DFT results

DFT (r2SCAN) run on Cu₂SnTe₃ [Imm2], at 2 GPa finished: a-axis lattice constant = 4.311 Å, lattice parameter b = 12.84 Å, c-axis length = 6.006 Å, calculated density = 6.282 g/cc, average distance from each atom to its closest neighbor = 2.578 Å, smallest first-neighbour distance of copper = 2.538 Å; vs measured: Cu2SnTe3 (Imm2): a = 4.274, b = 12.833 Å (powder XRD, on the paper's own axes); Cu2SnTe3 (tetragonal) at ambient pressure: density = 6.27 g/cm³ (calculated from X-ray cell)
DFT (PBEsol) run on MnCo₂Al₃ [P4/mmm] finished: heat of formation = -0.50 eV atom⁻¹
DFT (r2SCAN) run on InGa₂BP₄ [P1] finished: configurational energy (Amm2 ordering taken as zero) = -11.40 meV/atom
vdW-DF-C09 run on Hf₄C₃Se [Cmmm] finished: N(E) within ~0.2 eV of EF = 0.254 states/eV per atom